Fe5Co4Ni (space group Cmmm), Mn substituting for Fe (next to 4 Co and 4 Ni), 10% Mn
functional: PBEsol
a-axis length: 3.944 Å
b: 19.76 Å
unit-cell edge length c: 2.831 Å
mean distance between the dopant and its 8 nearest neighbours: 2.432 Å
relative change in volume per atom: 0.518 %

Li2GeSeS2 (space group Cc)
functional: PBE
remark: doubtful
effective mass of electrons: 0.55 m_0

MoNb2TiSi8 (space group C222, No. 21), gallium-on-silicon substitution (next to 1 Mo, 3 Nb, 9 Si and 1 Ti), 1 in 16
functional: r2SCAN
density of electronic states g(E) within roughly 0.4 eV on either side of the Fermi level: 0.349 states/eV per atom

ordered W0.5Mo0.5GeSi (space group P4mm, No. 99), niobium-on-tungsten substitution, 1 in 4
functional: PBE
density of electronic states g(E) within roughly 0.4 eV on either side of the Fermi level: 0.242 states/eV per atom

B1 VC, neutral carbon-site vacancy, 32-atom cell
functional: PBEsol
density of electronic states g(E) within roughly 0.4 eV on either side of the Fermi level: 0.521 states/eV per atom

4H-SnS2, freestanding sheet, 1 layer
functional: PBE+D3(BJ)
formation enthalpy: -0.46 eV per atom

SnZrS3Se (space group P3m1, No. 156), neutral sulfur-site vacancy (site 2 of 3), 24-atom cell, from the pure elements
functional: PET-OMat-S+D3(BJ) (machine-learned potential)
formation energy: 3.81 eV

eta2-CuAl (space group C2/m, No. 12), neutral copper-site vacancy (site 3 of 3), 30-atom cell
functional: PBEsol
density of electronic states g(E) within roughly 0.4 eV on either side of the Fermi level: 0.205 states/eV per atom

HfSiO4 (space group P2, No. 3)
functional: SevenNet-0 (machine-learned potential)
formation enthalpy: -3.08 eV per atom
experiment: HfSiO4 (I41/amd): formation enthalpy -2050 kJ/mol (powder, 298 K, drop solution calorimetry)

MoWS3O, freestanding sheet
functional: TPSS
remark: doubtful: it includes the strain energy of another functional's geometry
mixing enthalpy ΔH_mix with respect to WMoO4 and WMoS4 in the same 2D structure: 43.52 meV per atom

ordered Sn0.2Ge0.4Si0.4 (space group Cm, No. 8)
functional: HSE06@PBE
computed widest band gap in the vicinity of the Fermi level: 0.757 eV
computed energy gap between occupied and unoccupied states: 0.757 eV

GeSiS3O (space group P1, No. 1)
functional: r2SCAN
hole effective mass (harmonic mean over directions): 1.406 m_0
ΔH_mix relative to GeSiO4 (I-4) and GeSiS4 (I-4): 53.01 meV per atom

BiTlS2(11-20) slab (space group R-3m, No. 166), 6.1 Å film
functional: rSCAN
computed Eg: 0.00 eV
experiment: bulk BiTlS2 (R-3m): band gap 0.4 eV

ordered Mg0.25Cd0.25Zn0.5S (space group P3m1, No. 156)
functional: GLLB-SC
computed Eg: 3.47 eV

SnTiSe4 (space group P2/m, No. 10), freestanding sheet, 1 layer
functional: PET-OMat-S (machine-learned potential)
remark: doubtful: it includes the strain energy of another functional's geometry
formation enthalpy: -0.67 eV per atom

AlIn5N6 (space group P31m, No. 157)
functional: PBEsol
a-axis length: 5.996 Å
unit-cell edge length c: 5.593 Å
calculated density: 6.532 g cm⁻³
average nearest-neighbor distance: 2.043 Å
minimum atomic pair distance r_min: 1.894 Å

C16 NiZr2(1 0 1) slab (space group I4/mcm, No. 140), 10.0 Å film
functional: LDA
remark: doubtful: it includes the strain energy of another functional's geometry
surface formation energy: 2.10 J/m2

FeNi3(1 0 0) slab (space group Pmmn, No. 59), 8.1 Å film
functional: SevenNet-0 (machine-learned potential)
surface formation energy: 1.70 J/m2

TaRhO4(1 1 0) slab (space group I41md, No. 109), 9.5 Å film
functional: PBEsol
computed Eg: 0.40 eV

AgF (space group Pm-3m, No. 221)
functional: PBEsol
remark: doubtful
density of electronic states g(E) within roughly 0.4 eV on either side of the Fermi level: 0.142 states/eV per atom

β-Ga2O3 (space group C2/m), (100) surface, 11.9 Å film
functional: HSE06@PBE
ionization potential (IP): 8.39 eV

2H-WS2 (space group P63/mmc, No. 194), freestanding sheet, 1 layer
functional: r2SCAN
E_vac − E_CBM: 3.89 eV
experiment: WS2 (R3m): electron affinity 3.62 eV (film, 1 layer, inverse photoemission with UPS)

ordered Sn0.5Si0.5O2(0 1 0) slab (space group Cmmm, No. 65), 12.9 Å film
functional: PBEsol
surface formation energy: 1.24 J/m2

Pb2Be2MgS5 (space group C2/m), (100) surface, 19.3 Å film
functional: r2SCAN
remark: doubtful: it includes the strain energy of another functional's geometry
surface formation energy: 0.14 J/m2